{"formula": "silver aluminum diselenide", "sg": "P3m1, #156", "experiment": "AgAlSe2 (I-42d): volume = 23.83 Å³/atom (diffraction)", "xc": "DFT-PBEsol", "V/N [Å³ per atom]": 20.9}
{"formula": "AuIn2Ti", "sg": "P4/mmm, #123", "case": "[001] axis strained uniaxially by -3.6%", "xc": "optB88-vdW", "V/N [Å³ per atom]": 19.4}
{"formula": "AsBaMn2Sb", "sg": "I4mm, #107", "xc": "DFT-PBEsol", "remark": "not the ground state", "V/N [Å³ per atom]": 21.4}
{"formula": "WTaPd4", "sg": "P4/mmm", "xc": "DFT-PBEsol", "V/N [Å³ per atom]": 15.1}
{"formula": "As4CaWZn2", "sg": "I-42m, #121", "xc": "DFT-r2SCAN", "V/N [Å³ per atom]": 25.4}
{"formula": "zinc(II) selenide", "sg": "P3m1, #156", "experiment": "ZnSe (F-43m): volume = 22.76 Å³/atom (diffraction)", "xc": "DFT-PBEsol", "V/N [Å³ per atom]": 22.4}
{"formula": "ordered Ga0.5Al0.5As", "sg": "P2/m, #10", "xc": "DFT-PBEsol", "V/N [Å³ per atom]": 23.4}
{"formula": "Nb2CuCS2", "sg": "P3m1", "case": "-0.5% biaxial strain in the (11-20) plane", "xc": "DFT-r2SCAN", "V/N [Å³ per atom]": 14.6}
{"formula": "Cu7Pd", "sg": "Fm-3m, #225", "xc": "HISS", "V/N [Å³ per atom]": 12.4}
{"formula": "Ca2FeO3", "sg": "Immm, #71", "xc": "SevenNet-0 (machine-learned potential)", "remark": "not the ground state", "V/N [Å³ per atom]": 12.9}
{"formula": "CaHgP2Sr", "sg": "Cmc21, #36", "xc": "DFT-PBEsol", "V/N [Å³ per atom]": 24.0}
{"formula": "InRuZr2", "sg": "P4/mmm, #123", "case": "at p = 8 GPa", "xc": "DFT-r2SCAN", "V/N [Å³ per atom]": 18.8}
{"formula": "BN4SbSi", "sg": "R3, #146", "xc": "MS0", "V/N [Å³ per atom]": 14.6}
{"formula": "dihafnium silicide", "sg": "I4/mcm, #140", "case": "[110] axis strained uniaxially by -1%", "xc": "PET-MAD-S 1.6 (machine-learned potential)", "V/N [Å³ per atom]": 18.5}
{"formula": "BCu2GaTe4", "sg": "I-4, #82", "xc": "DFT-r2SCAN", "V/N [Å³ per atom]": 24.4}
{"formula": "A15 PtV3", "sg": "Pm-3n, #223", "experiment": "volume = 13.95 Å³/atom (diffraction)", "xc": "mBEEF", "V/N [Å³ per atom]": 13.4}